Computed values

Sr2Ir4SnSb3 (C222), Cd substituting for Sb (5-fold site), 1 in 9
functional: LDA
remark: doubtful: it includes the strain energy of another functional's geometry
substitution energy E_sub: 1.6 eV

MnFe5Al6 (Cmmm), (010) surface, 6.1 Å film
functional: HSE06
calculated band-gap energy: 0.0 eV

MgSc3Pd2, (110) film, about 12 Å thick, with Cd for the outermost Mg
functional: r2SCAN
calculated band-gap energy: 0.0 eV

zinc-blende AlP (F-43m), Br substituting for P, 6.25% Br
functional: HSE06
calculated largest energy gap near the Fermi level: 1.603 eV
calculated occupied-unoccupied gap: 0.000 eV
measured: undoped AlP (F-43m): band gap = 2.45 eV (300 K, indirect absorption edge)

Rb2PdF5 (P4/mmm), neutral F self-interstitial (F_i), 32-atom cell, chemical potentials of the pure elements
functional: rev-vdW-DF2
remark: doubtful: it includes the strain energy of another functional's geometry
formation enthalpy: -1.2 eV

Fr2WF6 (Fm-3m), substitutional Nb impurity at the W site (Nb_W), 1/4 substitution
functional: PET-MAD-S 1.6 (machine-learned potential)
substitution energy E_sub: -3.6 eV

TlCuBiCl6 (100) surface (C2), slab thickness = 13.8 Å
functional: r²SCAN+rVV10
calculated band-gap energy: 0.9 eV

Sc3AsS (P2_1/m)
functional: PET-MAD-S 1.6 (machine-learned potential)
Hill shear modulus: 55.56 GPa
Hill-averaged Young's modulus: 134.8 GPa
ω_max(Γ) of the simulation cell: 360.4 cm-1
ν (Hill average): 0.213
aggregate compressional wave velocity VP: 6.218 km s⁻¹
transverse sound velocity vt of the polycrystalline aggregate: 3.753 km s⁻¹

TiAgCuAl (F-43m)
functional: PBEsol
mean density of states in a window of roughly ±0.4 eV centred on EF: 0.578 states/eV per atom

InAl8 (100) surface (I4/mmm), slab thickness = 4.4 Å
functional: MS1
electron work function: 4.3 eV

GaB3N2P2 (Cm), substitutional Si impurity at the Ga site (Si_Ga) (3-fold site), 1/4 substitution
functional: r2SCAN
mean density of states in a window of roughly ±0.4 eV centred on EF: 0.132 states/eV per atom

HfTa2Al2, (100)-oriented slab, film thickness ~11 Å, plane indexed on the ordered lattice, Mg replacing the outermost Al atoms
functional: r2SCAN
mean density of states in a window of roughly ±0.2 eV centred on EF: 0.984 states/eV per atom

MgHg2Se3 (Cm)
functional: r²SCAN+rVV10+SOC
ΔEf: -0.6 eV/atom

TaWS3Se (Cm), substitutional Sb impurity at the Ta site (Sb_Ta), 25% Sb-doped
functional: r²SCAN+D3(BJ)-ATM
remark: doubtful: the average over energy may be far from the value at the Fermi level itself, and can even change the other way
mean density of states in a window of roughly ±0.4 eV centred on EF: 0.249 states/eV per atom

YCuBC (P4/nmm), substitutional Ni impurity at the Cu site (Ni_Cu), 1/8 substitution
functional: r2SCAN
unit-cell parameter a: 3.575 angstrom
lattice parameter c: 7.847 angstrom
mean distance between the dopant and its 4 nearest neighbours: 2.134 angstrom
volume change per atom: -0.455 %

Sc6Ag5Sn (001) surface (Immm), slab thickness = 7.2 Å
functional: HSE06
electron work function: 3.7 eV